r2SCAN run on ScSO (space group Cm) finished: static permittivity = 18
r²SCAN+rVV10 run on rhombohedral graphite (carbon), 4 GPa finished: volume = 8 Å³ per atom [observed: C (R-3m) at ambient pressure: volume 8.74 Å³/atom (diffraction)]
HSE12s run on FeSn4 (space group I4/mmm) finished: density of states within about 0.4 eV of the Fermi level = 0.237 states/eV per atom
LDA run on trigonal indium(I) selenide (space group No. 164), biaxially strained by -1.5% in the (112̄0) plane finished: lowest optical phonon at the zone centre (negative if imaginary) = 90.59 cm⁻¹
optB88-vdW run on TaSi (space group Cmcm) finished: calculated band gap = 0.0 eV
r2SCAN run on trigonal InAl₂P₂Bi (space group No. 156) finished: volume = 26 Å³ per atom
PET-OMat-S+D3(BJ) (machine-learned potential) run on MgScNS (space group P4/mmm) finished: shear modulus (Hill average) = 95.56 GPa, Young's modulus (Hill average) = 229.4 GPa, elastic constant C11 = 311.1 GPa, elastic constant C12 = 66.63 GPa, elastic constant C13 = 45.57 GPa, elastic constant C33 = 228.1 GPa
PBEsol run on FrAgF5 (space group C2/m), -1% biaxial strain in the (010) plane (remark: without LO-TO splitting) finished: top optical phonon = 597 cm⁻¹
r2SCAN run on YMnIr2Al (space group I-4m2) (remark: not the ground state) finished: net moment = 0.8 μB per atom
PBEsol run on rhombohedral WZrTa₂C₃ (space group No. 160) finished: density of states within about 0.2 eV of the Fermi level = 0.428 states/eV per atom, shear modulus (Hill average) = 125.1 GPa, Young's modulus (Hill average) = 327.3 GPa, elastic constant C11 = 483.6 GPa, elastic constant C12 = 162.1 GPa, elastic constant C13 = 197.5 GPa
HSE06 run on rhombohedral Zn₅S₂SeTe₂ (space group No. 160), ε_[11̄00] = +0.5%, uniaxial finished: calculated smallest direct gap = 1.275 eV, energy relative to the unstrained cell = 0.142 meV/atom, uniaxial stress, positive in tension = 0.377 GPa
r²SCAN+D3(BJ)-ATM run on Ba2RuInO6 (space group Fm-3m) (remark: not the ground state) finished: volume = 14 Å³ per atom [observed: Ba2RuInO6 (P-3m1): volume 14.34 Å³/atom (diffraction)]
r2SCAN run on L12 Pd₃Cr (remark: not the ground state) finished: density of states within about 0.2 eV of the Fermi level = 1.338 states/eV per atom, mean Fermi velocity = 2.584 10⁵ m/s, spin polarisation near the Fermi level = 50.20 %, largest spin moment on one atom = 3.443 μB
PET-OMAD-S (machine-learned potential) run on orthorhombic Ru₅Mo₂W (space group No. 42) finished: bulk modulus = 299 GPa
MACE-MPA-0 (machine-learned potential) run on orthorhombic OsTi₃ (space group No. 71) finished: shear modulus (Hill average) = 73.74 GPa, Young's modulus (Hill average) = 193.2 GPa, Poisson's ratio (Hill average) = 0.310, longitudinal speed of sound in a polycrystal = 5.507 km/s, transverse speed of sound in a polycrystal = 2.890 km/s, elastic Debye temperature = 384.3 K
rVV10 run on monoclinic Al₂S₂IBr (space group No. 8), applied [010]–[100] shear of +1.2% finished: lowest optical phonon at the zone centre (negative if imaginary) = 36.78 cm⁻¹
r²SCAN+rVV10 run on TaNbO2Br4I2 (space group Cm), -0.8% uniaxial strain along [001] finished: volume = 28 Å³ per atom
HSE06 run on rhombohedral ordered In₀.₂Ga₀.₈P (space group No. 160), ε_[0001] = +2%, uniaxial finished: calculated smallest direct gap = 1.871 eV
PBEsol run on rhombohedral RbGdO₂ (space group No. 166) finished: net moment = 1.8 μB per atom
HSEsol run on Sr2Rh3Zn (space group R-3m) finished: density of states within about 0.2 eV of the Fermi level = 0.336 states/eV per atom
r²SCAN+rVV10 run on rhombohedral SnGe₂Sb₂Te₆ (space group No. 160), 6 GPa (remark: without LO-TO splitting) finished: top optical phonon = 198 cm⁻¹
r2SCAN run on tetragonal GdTeCl (space group No. 129) finished: elastic Debye temperature = 245.9 K
HSE06 run on monoclinic Ga₂Ag₂TeSe₃ (space group No. 5) finished: calculated band gap = 1.3 eV
HSE12s run on monoclinic HfMg₂S₃O (space group No. 8) finished: volume = 21 Å³ per atom
r2SCAN run on orthorhombic AgYSSe (space group No. 35), ε_[010] = +0.75%, uniaxial finished: longest distance from Ag to its first shell of neighbours = 2.688 Å, mean transverse strain = -0.223 %
rigid-ion Morse (force field) run on CaAl2O4 (space group P21/m), -1.2% uniaxial strain along [100] finished: volume = 10 Å³ per atom [observed: unstrained CaAl2O4 (P21/c): volume 12.73 Å³/atom (diffraction)]
r2SCAN run on Hf3TaBi2P2 (space group P3m1) (remark: without LO-TO splitting) finished: top optical phonon = 391 cm⁻¹
r2SCAN run on tetragonal NiPtCo₂Cu₂ (space group No. 123), biaxially strained by +0.5% in the (001) plane finished: net moment = 0.7 μB per atom
mTASK run on BeInAlSe4 (space group I-4) finished: hole mass (harmonic mean over directions) = 0.503 m_e
LDA run on tetragonal silver lanthanum molybdate (space group No. 82) finished: calculated band gap = 2.4 eV
PBEsol run on orthorhombic Cu₅As (space group No. 65) finished: calculated band gap = 0.0 eV
PBEsol run on monoclinic TiWN (space group No. 12) finished: calculated band gap = 0.0 eV